trigonal In2SeS in P3m1, No. 156, at 4.5 GPa; LDA; volume per atom 24.2 Å³/atom
IrMoSe4, 2D sheet; PBE; largest atomic spin magnetic moment 0.710 μB
trigonal Ni2In3 in P-3m1, No. 164, at 4 GPa; PET-OMAD-S (machine-learned potential); volume per atom 16.8 Å³/atom [experiment: Ni2In3 (P-3m1) at ambient pressure: volume = 17.65 Å³/atom (diffraction)]
tetragonal TaWAl6 in P4/mmm, No. 123; r²SCAN; ρ 7.162 g/cm3; mean nearest-neighbor separation 2.703 angstrom; lattice constant a 3.823 angstrom; lattice constant c 8.358 angstrom; mean distance d_avg of the 12 nearest atoms from the Ta site 2.803 angstrom
Nd2O2Se in P-3m1, +2% biaxial strain in the (0001) plane; r²SCAN; largest atomic spin magnetic moment 2.680 μB
cubic CsLiMoO4; AM05; formation energy from the elements -2.29 eV atom⁻¹
GaSbSe3, 2D sheet; PBE; calculated minimum direct band gap 1.089 eV
tetragonal LiBiHfZrO6 in I-4, No. 82; RPBE; calculated bandgap energy 2.03 eV
trigonal Sn4GeSiO8 in P3m1, No. 156; RPBE (remark: doubtful); average electron effective mass 0.57 m0
monoclinic Sn2STe in Pm, No. 6, on the lattice of Ge2STe; PBE; density of states within about 0.2 eV of the Fermi energy 0.139 states/eV per atom
AlNO4 in P3221; SevenNet-l3i5 (machine-learned potential); formation energy from the elements -1.00 eV atom⁻¹
orthorhombic TiSiO4 in Pnc2, No. 30; rigid-ion Morse (force field) (remark: doubtful: it relaxed to a cell whose proportions differ from the given one's by over 8%); VRH shear modulus G 96.65 GPa; Young's modulus (Voigt–Reuss–Hill average) 244.6 GPa
rhombohedral GeSi7 in R3m, No. 160, +1.5% uniaxial strain along [0001]; PBEsol; lattice constant a 3.853 angstrom; lattice constant c 38.37 angstrom; ρ 2.719 g/cm3; mean nearest-neighbor separation 2.367 angstrom; minimum first-shell distance around Si 2.363 angstrom; distance from silicon to the furthest atom in its first coordination sphere 2.422 angstrom
In2GaAlSe6 in Cm; PBEsol; reciprocal of the direction-averaged inverse hole effective mass 0.667 m0
hexagonal Ni6BC2 in P-62m, No. 189; RPBE; density of states within about 0.2 eV of the Fermi energy 0.472 states/eV per atom
orthorhombic Ti2N2O in Cmc21, No. 36, +0.75% biaxial strain in the (010) plane; PBEsol; lattice constant a 10.10 angstrom; b-axis length 5.912 angstrom; lattice constant c 5.467 angstrom; ρ 2.843 g/cm3; mean nearest-neighbor separation 1.845 angstrom; minimum first-shell distance around O 1.816 angstrom